DD-r2SCANH gives zircon-type O4VY a computed bandgap of 5.34 eV. When it is measured, the optical gap is 3.7 eV (powder, 295 K, inflection point of the photoluminescence excitation edge).